Calculated properties

compound; space group; system; functional; calculated band gap [eV]; measured
Ca3Ta2O3S4; P63, #173; -; BEEF-vdW; 0.0; -
Hg2TeS; P4/mmm, #123; -; HSEsol; 0.0; -
AgHg2InSe2S2; P1; -; B1WC; 0.6; -
CuFeCoSnGe; Pmma, #51; 90° spin spiral; HSE06; 0.0; -
PuRh3; Pm-3m, #221; (110) plane strained biaxially by +2%; HSE06; 0.0; unstrained PuRh3 (AuCu3 type, Pm-3m): band gap 0 eV (metallic, no gap)
PdSiSe3; C2/m, #12; [100] axis strained uniaxially by +1%; HSE06; 1.9; -
kesterite Cu2CdGeSe4; I-4, #82; -; r2SCAN; 0.2; Cu2CdGeSe4 (I-42m): band gap 1.29 eV (300 K)
HfV3CN2; Imm2, #44; -; PBEsol+DMFT; 0.0; -
CrTiTaC3; Imm2, #44; using the CrZrTaC3 cell parameters; r2SCAN; 0.0; -
RbTiBr3; P63/mmc, #194; -2.4% equibiaxial strain in (11-20), other strain components zero; LDA; 0.0; -
YNbGe; I4/mmm, #139; -; LDA+SOC; 0.0; -
CsHgGaF6; P312, #149; strained +1.5% in shear between [11-20] and [1-100]; HSE06; 5.2; -